First-principles data

Formula & Symmetry & Case & experiment & Theory & Remark & Result \\
\hline
VW & Fd-3m, No. 227 & -0.75% equibiaxial strain in (111) & - & PET-OMat-S (machine-learned potential) & without LO-TO splitting & highest zone-center phonon 285 cm-1 \\
face-centered cubic Ir & - & uniaxial [110] strain of -0.8% & unstrained Ir (Fm-3m): band gap 0 eV (a metal, no gap) & DFT-PBEsol & - & calculated band gap 0.00 eV \\